DFT results

| compound | space group | system | functional | result | measured |
|---|---|---|---|---|---|
| TiAl3-type VPd3 | - | -2% biaxial strain in the (001) plane | r²SCAN | a-axis length 3.778 Å; cell parameter along the c axis 7.962 Å; ρ_calc 10.82 g/cc; mean NN distance 2.672 Å; shortest V nearest-neighbour distance 2.672 Å; maximum first-shell bond length around vanadium 2.744 Å | unstrained VPd3 (I4/mmm): a = 3.847, c = 7.753 Å (diffraction) |
| BaSr4Ca | P4/mmm, no. 123 | - | GGA-PBEsol | a-axis length 4.720 Å; cell parameter along the c axis 13.66 Å; ρ_calc 2.880 g/cc; mean NN distance 4.012 Å | - |
| K2SeS | P6_3mc, no. 186 | +3% biaxial strain in the (0001) plane | r²SCAN | a-axis length 5.315 Å; cell parameter along the c axis 10.86 Å; ρ_calc 2.364 g/cc; mean NN distance 2.812 Å; shortest S nearest-neighbour distance 2.291 Å; maximum first-shell bond length around sulfur 2.291 Å | - |
| CdZn3Se3Te | Cm | +3% uniaxial strain along [001] | HSE06 | a-axis length 15.59 Å; b-axis length 4.119 Å; cell parameter along the c axis 7.467 Å; ρ_calc 5.307 g/cc; mean NN distance 2.540 Å; shortest Te nearest-neighbour distance 2.620 Å | - |